At the vdW-DF3-opt2 level, copper aluminate (space group Fd-3m) shows a V/N of 9.5 A^3/atom. Measurements on it find a volume of 9.40 Å³/atom (diffraction).

According to MS2, B20 cobalt monosilicide has a V/N of 10.5 A^3/atom.